DFT results

Q: What does PBEsol give for OSTa (Pmn21, no. 31) (pressure: 3 GPa)?
A: The V/N is 14.9 A^3/atom.

Task: estimate the PET-OMAD-S (machine-learned potential) result for TiWSi4 (F222) (+1.6% biaxial strain in the (001) plane).
Answer: V/N 13.8 A^3/atom

Task: estimate the PBEsol result for HfZrSe4 (I-4m2) (at 4.5 GPa).
Answer: V/N 23.0 A^3/atom

Q: What does SevenNet-0 (machine-learned potential) give for C2TiW (P4/mmm, no. 123)?
A: The V/N is 10.3 A^3/atom.

Q: What does MACE-MPA-0 (machine-learned potential) give for As2NiV (Pmn21, no. 31)?
A: The V/N is 14.9 A^3/atom.

Q: What does EAM (force field) give for Bh-ordered CoPt?
A: The V/N is 12.7 A^3/atom.
Experimentally, CoPt (P4/mmm) has a volume of 13.34 Å³/atom (diffraction).

Task: estimate the PET-OMAD-S (machine-learned potential) result for zinc-blende Si0.5Ge0.5 (-1% [111] uniaxial strain).
Answer: V/N 21.1 A^3/atom

Task: estimate the GFN1-xTB (tight binding) result for ordered AlP0.25As0.75 (R3m, no. 160) (-3% isotropic strain within the (0001) plane).
Answer: V/N 20.7 A^3/atom